First-principles data

We ran r2SCAN0 on rhombohedral trihafnium tetranitride (Hf$_{3}$N$_{4}$) (#166) and found that its calculated band gap is 2.91 eV. As measured, Hf3N4 (I-43d) has a band gap of 2.05 eV (soft X-ray absorption and emission spectroscopy).

When 1T-platinum disulphide (+0.75% shear deformation between [1-100] and [0001]) is calculated with HSE06+D3, the calculated band gap is 1.32 eV. In the lab, unstrained PtS2 (P-3m1) shows a band gap of 0.95 eV.